With r²SCAN, we obtain for cubic V₃Pb (space group Pm3̄n) (on the lattice of V3Pt) an avg. NN distance r_NN of 2.462 Å and an average Pb-site bond length (12 nearest neighbors) of 2.674 Å. With r2SCAN+D3(BJ)-ATM, we obtain for ZnCdCl4 (space group P2221) (remark: doubtful: it includes the strain energy of another functional's geometry) an E_form of -1.36 eV per atom. With HSE, we obtain for monoclinic GaAlInBP₄ (space group Pm) a mixing energy relative to GaAl₂BP₄ and GaIn₂BP₄ in the Amm2 structure of 13.47 meV atom⁻¹. Calculations on tetragonal LaCdAsO (space group P4/nmm) with SevenNet-0 (machine-learned potential) yield a lowest zone-center optical phonon frequency (negative if imaginary) of 34.89 cm^-1. Calculations on Li3VO4 (space group I-42m) with r2SCAN+D3(BJ) yield a calculated smallest valence-to-conduction band gap at the same k-point of 4.526 eV. Experiment gives Li3VO4 (Pmn21) an optical gap of 3.87 eV (single crystal, UV-visible transmission edge). With HSE, we obtain for rhombohedral Ti₂MnB₆ (space group R3̄m) a net magnetic moment μ of 0.37 μB/atom. With PBEsol+D3(BJ), we obtain for monoclinic Ga₆AsP₂Sb₃ (space group C2/m) a calculated E_g of 0.00 eV. Calculations on orthorhombic Cu₂GeSe₃ (copper germanium selenide) (space group Cmc2₁) with GGA-PBEsol yield an E_form of -0.21 eV per atom. In the lab, Cu2GeSe3 (Cc) shows a formation enthalpy of -173.9 kJ/mol (powder, 298 K, EMF with a solid Cu+ electrolyte).